Al$_2$Mn$_2$Ca (space group I4/mmm, #139) | r²SCAN | highest magnetic moment on any atom 3.66 μB | μ_0M_s 0.00 T | absolute value of the spin polarization at E$_F$ 0.0 % | E(lowest non-FM order) − E(FM) -223.2 meV per magnetic atom
Mn$_2$La$_2$Sr$_3$O$_9$ (space group I4mm, #107) | r²SCAN (remark: the magnetic order is undecided) | highest magnetic moment on any atom 3.37 μB | μ_0M_s 0.41 T | absolute value of the spin polarization at E$_F$ 100 % | E(lowest non-FM order) − E(FM) 3 meV per magnetic atom
Ni$_9$O$_{10}$ (space group C2/m, #12) | PBE+U (remark: the magnetic order is undecided) | highest magnetic moment on any atom 1.68 μB | μ_0M_s 0.25 T | absolute value of the spin polarization at E$_F$ 100 % | E(lowest non-FM order) − E(FM) -29 meV per magnetic atom
Cr$_2$KSbO$_6$ (space group P6$_3$22, #182) | r²SCAN | highest magnetic moment on any atom 2.18 μB | μ_0M_s 0.00 T | E(lowest non-FM order) − E(FM) -415 meV per magnetic atom
Mn$_3$ZnCu$_2$O$_8$ (space group R$\bar{3}$m, #166) | r2SCAN+rVV10 | highest magnetic moment on any atom 2.65 μB | μ_0M_s 0.75 T | E(lowest non-FM order) − E(FM) 2.4 meV per magnetic atom
SnLi$_5$ (space group Immm, #71) | r²SCAN | highest magnetic moment on any atom 0.10 μB | μ_0M_s 0.09 T | absolute value of the spin polarization at E$_F$ 38 % | E(lowest non-FM order) − E(FM) 8 meV per magnetic atom
LiFe2RuO6 (space group R3) | r2SCAN+rVV10 | highest magnetic moment on any atom 3.69 μB | μ_0M_s 0.83 T | E(lowest non-FM order) − E(FM) 59 meV per magnetic atom
VCl2 (space group Pmma) | r2SCAN+rVV10 | highest magnetic moment on any atom 2.42 μB | μ_0M_s 0.00 T | E(lowest non-FM order) − E(FM) -101 meV per magnetic atom
MnFeO3 (space group Pnma) | r²SCAN | highest magnetic moment on any atom 3.44 μB | μ_0M_s 0.00 T | E(lowest non-FM order) − E(FM) -292 meV per magnetic atom
Fe$_2$Na$_3$O$_6$ (space group C2/m, #12) | r²SCAN (remark: the magnetic order is undecided) | highest magnetic moment on any atom 2.44 μB | μ_0M_s 0.00 T | E(lowest non-FM order) − E(FM) -44 meV per magnetic atom
EuPdH3 (space group Pm-3m) | PBE | highest magnetic moment on any atom 6.68 μB | μ_0M_s 1.47 T | absolute value of the spin polarization at E$_F$ 73 % | E(lowest non-FM order) − E(FM) 6 meV per magnetic atom
PtCs$_2$O$_2$ (space group I4/mmm, #139) | r2SCAN+rVV10 | highest magnetic moment on any atom 0.69 μB | μ_0M_s 0.00 T | E(lowest non-FM order) − E(FM) -3 meV per magnetic atom
NiCr (space group P4/mmm, #123) | PBE | highest magnetic moment on any atom 1.80 μB | μ_0M_s 0.00 T | absolute value of the spin polarization at E$_F$ 0.0 % | E(lowest non-FM order) − E(FM) -89 meV per magnetic atom
MnPb$_2$SiO$_6$ (space group C2/c, #15) | r2SCAN+U | highest magnetic moment on any atom 2.66 μB | μ_0M_s 0.26 T | E(lowest non-FM order) − E(FM) 1 meV per magnetic atom
Cs2Co2O5 (space group Cccm) | r2SCAN+rVV10 | highest magnetic moment on any atom 2.63 μB | μ_0M_s 0.00 T | E(lowest non-FM order) − E(FM) -513 meV per magnetic atom
CoAgCs$_3$O$_4$ (space group Immm, #71) | r²SCAN | highest magnetic moment on any atom 2.90 μB | μ_0M_s 0.00 T | E(lowest non-FM order) − E(FM) -29 meV per magnetic atom
MnRb$_2$Br$_4$ (space group I4/mmm, #139) | r2SCAN+rVV10 | highest magnetic moment on any atom 4.43 μB | μ_0M_s 0.00 T | E(lowest non-FM order) − E(FM) -52 meV per magnetic atom
Co$_9$P (space group P4/m, #83) | r²SCAN | highest magnetic moment on any atom 1.97 μB | μ_0M_s 1.74 T | absolute value of the spin polarization at E$_F$ 60 % | E(lowest non-FM order) − E(FM) 154 meV per magnetic atom
SrLaTiMoO6 (space group I-4) | r²SCAN | highest magnetic moment on any atom 1.37 μB | μ_0M_s 0.00 T | E(lowest non-FM order) − E(FM) -111.2 meV per magnetic atom
Mn$_3$CoO$_4$ (space group I$\bar{4}$2m, #121) | r2SCAN+U | highest magnetic moment on any atom 4.00 μB | μ_0M_s 0.23 T | E(lowest non-FM order) − E(FM) -168 meV per magnetic atom
VFeO$_3$ (space group R$\bar{3}$, #148) | r2SCAN+rVV10 | highest magnetic moment on any atom 3.68 μB | μ_0M_s 0.71 T | absolute value of the spin polarization at E$_F$ 100 % | E(lowest non-FM order) − E(FM) -220 meV per magnetic atom [lab value: VFeO3 (phase not stated): saturation moment per atom = 0.03 μB (4.2 K, at 11 kG, weak net moment, vibrating coil magnetometer)]
PuNi3-type Fe$_3$Gd | PBE | highest magnetic moment on any atom 7.27 μB | μ_0M_s 0.23 T | absolute value of the spin polarization at E$_F$ 17 % | E(lowest non-FM order) − E(FM) -78 meV per magnetic atom [lab value: saturation moment per atom = 0.4025 μB (2 K, SQUID magnetometry)]
Cr3Ir4O14 (space group P42/mnm) | r2SCAN+U | highest magnetic moment on any atom 2.23 μB | μ_0M_s 0.00 T | absolute value of the spin polarization at E$_F$ 0.0 % | E(lowest non-FM order) − E(FM) -5 meV per magnetic atom
L12 Pt$_3$Cr (space group Pm$\bar{3}$m, #221) | PBE | highest magnetic moment on any atom 2.74 μB | μ_0M_s 0.52 T | absolute value of the spin polarization at E$_F$ 57 % | E(lowest non-FM order) − E(FM) 27 meV per magnetic atom [lab value: ordered moment = 2.22 μB (for Cr, 300 K, ordered alloy), net moment = 0.63 μB/atom (from the magnetisation, on an annealed alloy)]
RuK$_2$Sb$_2$ (space group Ibam, #72) | r²SCAN | highest magnetic moment on any atom 0.51 μB | μ_0M_s 0.00 T | absolute value of the spin polarization at E$_F$ 0.0 % | E(lowest non-FM order) − E(FM) -6 meV per magnetic atom
MnNi2BeP (space group P4/nmm) | r2SCAN+rVV10 | highest magnetic moment on any atom 3.45 μB | μ_0M_s 0.00 T | absolute value of the spin polarization at E$_F$ 0.0 % | E(lowest non-FM order) − E(FM) -138 meV per magnetic atom
TcVAc$_2$O$_6$ (space group P2$_1$/c, #14) | r²SCAN | highest magnetic moment on any atom 1.80 μB | μ_0M_s 0.00 T | E(lowest non-FM order) − E(FM) -267 meV per magnetic atom
Gd$_4$N$_3$Br$_3$ (space group C2/m, #12) | r2SCAN+rVV10 | highest magnetic moment on any atom 6.94 μB | μ_0M_s 1.50 T | E(lowest non-FM order) − E(FM) 0.0 meV per magnetic atom
NbNiS$_2$ (space group P6$_3$mc, #186) | r²SCAN (remark: the magnetic order is undecided) | highest magnetic moment on any atom 0.29 μB | μ_0M_s 0.07 T | absolute value of the spin polarization at E$_F$ 35 % | E(lowest non-FM order) − E(FM) 1 meV per magnetic atom
CoFeTe2 (space group P-3m1) | r2SCAN+rVV10 | highest magnetic moment on any atom 3.10 μB | μ_0M_s 0.00 T | absolute value of the spin polarization at E$_F$ 0.0 % | E(lowest non-FM order) − E(FM) -45 meV per magnetic atom
HgCuCs$_2$Cl$_6$ (space group P4$_2$/mnm, #136) | r2SCAN+rVV10 | highest magnetic moment on any atom 0.54 μB | μ_0M_s 0.00 T | E(lowest non-FM order) − E(FM) -2 meV per magnetic atom
KTiO2 (space group R-3m) | r2SCAN+U | highest magnetic moment on any atom 0.68 μB | μ_0M_s 0.00 T | E(lowest non-FM order) − E(FM) -18 meV per magnetic atom